DFT-PBE gives ScZr3Si4 (Imm2) (+2% biaxial strain in the (001) plane) a lattice parameter along the a axis of 3.877 Å, a unit-cell parameter b of 7.651 Å, a lattice constant c of 9.874 Å, a density ρ of 4.886 g cm⁻³, an average nearest-neighbor distance ⟨dNN⟩ of 2.615 Å and a d_min(Sc–first shell) of 2.732 Å.
DFT-PBE predicts that Fe4PtNi5 (P2/m) (-1.5% biaxial strain in the (100) plane) has a net magnetization of 1.4 Bohr magnetons per atom.
DFT-PBEsol gives NaCuHfSe3 (Pnma) ([001] axis strained uniaxially by +1.2%) a lattice parameter along the a axis of 13.40 Å, a unit-cell parameter b of 3.787 Å, a lattice constant c of 10.27 Å, a density ρ of 6.396 g cm⁻³, an average nearest-neighbor distance ⟨dNN⟩ of 2.594 Å and a d_min(Se–first shell) of 2.422 Å. In experiments on NaCuHfSe3 (Pnma), a = 13.46, b = 3.828, c = 10.247 Å (diffraction, on the paper's own axes).
DFT-PBE gives ordered Ga0.4Al0.6P0.6As0.4 (R3m) (biaxial ε∥ = +1.5%, (0001) plane) a calculated energy band gap of 1.0 eV.
DFT-PBEsol predicts that ferroelectric NaNO2 (biaxial ε∥ = -3.6%, (100) plane) has a maximum first-shell O–neighbour separation r_max of 1.266 Å and a lattice strain perpendicular to the (100) planes of 4.147 %.
optB88-vdW gives In2NP (P3m1) a DOS within ~0.2 eV of EF of 0.135 states/eV per atom.
DFT-PBEsol predicts that Hf4Si3Ge (P2/m) has a DOS within ~0.2 eV of EF of 0.457 states/eV per atom.
PBE+U predicts that LaMn3F15 (R3m) has a max. atomic spin moment ms of 3.000 μB.